simmonsite Na₂LiAlF₆ / r2SCAN meta-GGA / density 3.12 g/cm³ / energy above competing phases 0 meV/atom / cohesive energy 4.70 eV/atom
LuCo₂InO₆ (Pmc2₁) / r2SCAN meta-GGA / energy of formation -2.05 eV per atom
YbUO₂N (Pnma) / r2SCAN meta-GGA / density 10.53 g/cm³ / energy above competing phases 87 meV/atom / cohesive energy 6.45 eV/atom / states at Fermi level 0.50 per eV per atom
LuZnPS (P63mc) / r²SCAN+rVV10 / energy of formation -1.39 eV per atom
BaSc₂S₄ (R3̄m) / DFT (PBE) / density 3.23 g/cm³ / energy above competing phases 13 meV/atom / cohesive energy 5.21 eV/atom
SrCaGe (Pnma) / r2SCAN meta-GGA / density 3.63 g/cm³ / energy above competing phases -32 meV/atom / cohesive energy 3.31 eV/atom
Cs₃VTe₄ (I4̄3m) / r2SCAN meta-GGA / energy of formation -0.94 eV per atom
Sb₂O₂(SO₄) (P2₁2₁2), treated as non-magnetic / DFT (PBE) / density 3.94 g/cm³ / cohesive energy 4.33 eV/atom [measured: Sb2O2(SO4) (phase not stated): density = 4.89 g/cm³ (listed as specific gravity)]
Fe₂O(AsO₄) (Pnma) / r²SCAN+U / largest atomic moment 3.82 μB / magnetisation 0.00 T / lead of parallel spins over the best other order -82 meV per magnetic atom
ordered PdTe₀.₅Se₁.₅ (P1) / HSE06 hybrid DFT / calculated least direct gap 1.08 eV
Ba3IrN3 (P63/m) / DFT (PBE) / volume 23.0 Å³ per atom
tungsten trioxide (WO₃) (P6mm) / DFT (PBE) / volume 15.6 Å³ per atom [measured: WO3 (P21/c): volume = 13.22 Å³/atom (diffraction)]
rosiaite-type manganese antimonate / r²SCAN+U+rVV10 / net moment 0.00 μB per atom [measured: saturation moment per atom = 0.5444 μB (powder, in a saturating field, 2.4 K, pulsed-field magnetisation up to 25 T)]
Mg₃Sc₂Si₃O₁₂ (Pnma) / DD-r²SCANH / excess of the least direct gap over the band gap by DD-r2SCANH 0.00 eV
BaPbCu₂O₄ (I4mm) / HSE06 hybrid DFT / energy of formation -1.20 eV per atom
Au2BeAl (P21) / DFT (PBE) / volume 15.1 Å³ per atom
Cs2MnTeO6 (P-6m2), bands: r2scan / constrained RPA (on r²SCAN's bands without spin) / repulsion U in the frontier d bands by constrained RPA 4.4 eV / Hund's coupling J in the frontier d bands by constrained RPA 0.45 eV / ratio U/W of the frontier d bands by constrained RPA 3.04
MnFe₂N₃ (Cmc2₁) / r2SCAN meta-GGA / largest atomic moment 3.24 μB / magnetisation 0.00 T / size of the spin polarisation at Fermi level 0.0 %
CsGaSe₂ (I4̄m2) / r²SCAN+rVV10 / net moment 0.00 μB per atom
NaAuSc₂O₄ (P3̄m1) / HSE06 hybrid DFT / calculated band gap 3.17 eV
HfIrSb (P6̄2m) / rev-vdW-DF2 / energy of formation -0.55 eV per atom
Cs₂GeN₂ (C2/m), treated as non-magnetic / r²SCAN+rVV10 / volume 23.4 Å³ per atom
barium tellurite (BaTeO₃) (P2₁/m) / HSE06 hybrid DFT / volume 18.9 Å³ per atom [measured: volume = 18.76 Å³/atom (diffraction)]
Na₄FeO₅ (C2/m) / r²SCAN+U / net moment 0.00 μB per atom